Computed values

When HfTa2CN2 [P3m1, No. 156] (at the lattice parameters of HfZr2CN2) is calculated with PBE, the calculated band gap is 0.00 eV.

We ran B3PW91 on cubic gallium antimonide (at 2 gigapascals) and found that its calculated band gap is 1.34 eV. As measured, GaSb (zinc blende, F-43m) at ambient pressure has a band gap of 0.81 eV (0 K, temperature-dependent photoluminescence).

We ran GW (G0W0@PBE) on C (carbon) [Fd-3m, No. 227] and found that its calculated band gap is 5.49 eV. As measured, it has a band gap of 5.48 eV (diamond, 0 K).

When beta-strontium bromide [Fm-3m, No. 225] is calculated with PW91, the calculated band gap is 4.15 eV.

We ran LDA on cubic strontium chloride and found that its calculated band gap is 4.99 eV. In experiments on SrCl2 (Fm-3m), the band gap is 7.5 eV.

We ran LDA on Ti (titanium) [Fm-3m, No. 225] and found that its calculated band gap is 0.00 eV. Experimentally, Ti (P63/mmc) has a band gap of 0 eV (a metal, no gap).

When RuIr [R-3m] (on the lattice of RuNi) is calculated with PBEsol, the calculated band gap is 0.00 eV.

When InGaP2 [P3m1, No. 156] (+2.4% uniaxial strain parallel to [0001]) is calculated with PW91, the calculated band gap is 0.34 eV. In the lab, unstrained InGaP2 (phase not stated) shows a band gap of 1.8 eV.

We ran GW (G0W0@PBE) on wurtzite aluminum nitride [P6_3mc, No. 186] (+2% biaxial strain in (0001), no Poisson relaxation) and found that its calculated band gap is 5.26 eV. In the lab, unstrained AlN (wurtzite, P63mc) shows a band gap of 6.2 eV (300 K, direct).

When Cd2SSe [P-4m2, No. 115] ([001] axis strained by +2%, remaining dimensions unchanged) is calculated with HSE06@PBE, the calculated band gap is 1.56 eV.

When MgGa2GeN4 [I-4] is calculated with r2SCAN, the calculated band gap is 2.46 eV.

When α-molybdenum diboride (at 15 gigapascals) is calculated with LDA, the calculated band gap is 0.00 eV. When MoB2 (hexagonal, P6/mmm) at ambient pressure is measured, the band gap is 0 eV (metallic, no gap).

We ran r²SCAN+rVV10 on Bi2O2S [P-3m1] and found that its calculated band gap is 1.96 eV.

We ran GW (G0W0@PBEsol) on zinc-blende InP [F-43m] (+1.5% biaxial strain in the (111) plane) and found that its calculated band gap is 0.91 eV. Measurements on unstrained InP (zincblende, F-43m) find a band gap of 1.42 eV (direct).

We ran GW (G0W0@PBE) on NaCl-type calcium selenide ((001) in-plane biaxial strain of -1%) and found that its calculated band gap is 3.52 eV. Experimentally, unstrained CaSe (Fm-3m) has a band gap of 3.85 eV.

When rock-salt cesium fluoride is calculated with HSE06@PBE, the calculated band gap is 7.49 eV. In experiments on it, the band gap is 9.8 eV (NaCl structure).

We ran HSE06@PBE on B1 rubidium fluoride and found that its calculated band gap is 7.79 eV. Experiment gives it a band gap of 10.3 eV.

When clausthalite (lead selenide) is calculated with GW (G0W0@PBEsol), the calculated band gap is 0.59 eV. As measured, it has a band gap of 0.28 eV (300 K, direct).

We ran PBE0 on wurtzite CuI [P63mc] and found that its calculated band gap is 3.44 eV. In experiments on CuI (F-43m), the band gap is 3.1 eV (approximate value).

We ran WC on HfPd2Al [Fm-3m, No. 225] (at the lattice parameters of HfCu2Al) and found that its calculated band gap is 0.00 eV. When unstrained HfPd2Al (L2_1, Fm-3m) is measured, the band gap is 0 eV (a metal, no gap).

When β-lithium nitride [P6_3/mmc, No. 194] (-3% uniaxial strain parallel to [1-100]) is calculated with HSE06@PBE, the calculated band gap is 2.25 eV. Measurements on unstrained Li3N (hexagonal alpha-Li3N, P6/mmm) find a band gap of 2.18 eV (single crystal, optical measurement).

When GeSiC2 [P-4m2, No. 115] (+2% biaxial strain in (100), no Poisson relaxation) is calculated with GFN1-xTB (tight binding), the calculated band gap is 2.11 eV.

We ran revPBE on W2N (ditungsten nitride) [I4_1/amd, No. 141] (at the lattice parameters of Ti2N) and found that its calculated band gap is 0.00 eV.

We ran r²SCAN+D3(BJ) on BaAlSiH [P3m1] and found that its calculated band gap is 0.91 eV.